Computed values

We ran WC on wurtzite BP (P63mc) (-2.4% biaxial strain in the (11-20) plane) and found that its energy relative to the unstrained cell is 20.82 meV/atom and its mean in-plane stress, positive in tension is -11.93 GPa.

When breithauptite (NiSb) is calculated with LAK, the volume is 18.1 Å³/atom. When NiSb (P63/mmc) is measured, the volume is 17.22 Å³/atom (diffraction).

We ran PET-MAD-S 1.6 (machine-learned potential) on MoPd3 (I4/mmm) and found that its formation energy is -0.02 eV/atom.

When defect chalcopyrite CdGa2S4 is calculated with SCAN, the hole mass (harmonic mean over directions) is 0.515 m_e. As measured, it has a hole mass of 0.59 m_e (single crystal, 10 K, analysis of measured exciton spectra).

When tetragonal GaAl2BN4 (I-42m) is calculated with GGA-PBEsol, the lowest optical phonon at the zone centre (negative if imaginary) is 263.2 cm⁻¹, the mean electronic relative permittivity is 5.238, the long-wavelength refractive index (mean over directions) is 2.289 and the birefringence (extraordinary less ordinary index) is -0.051.

We ran GGA-PBEsol on HfZrSiN3 (I4mm) and found that its formation energy is -1.20 eV/atom.

When tetragonal TaAl3 (P4/mmm) is calculated with GGA-PBEsol, the resistivity from phonons at 300 K (in the basal plane) is 11.11 μΩ cm, the resistivity from phonons at 300 K (along c) is 19.17 μΩ cm, the electron-phonon coupling constant λ is 0.391 and the electrons' mean free path at 300 K is 9.530 nm. Experimentally, TaAl3 (I4/mmm) has a resistivity of 141.9 μΩ cm.

When Sr2AsBr (R-3m) is calculated with PET-MAD-S 1.6 (machine-learned potential), the bulk modulus is 30 GPa.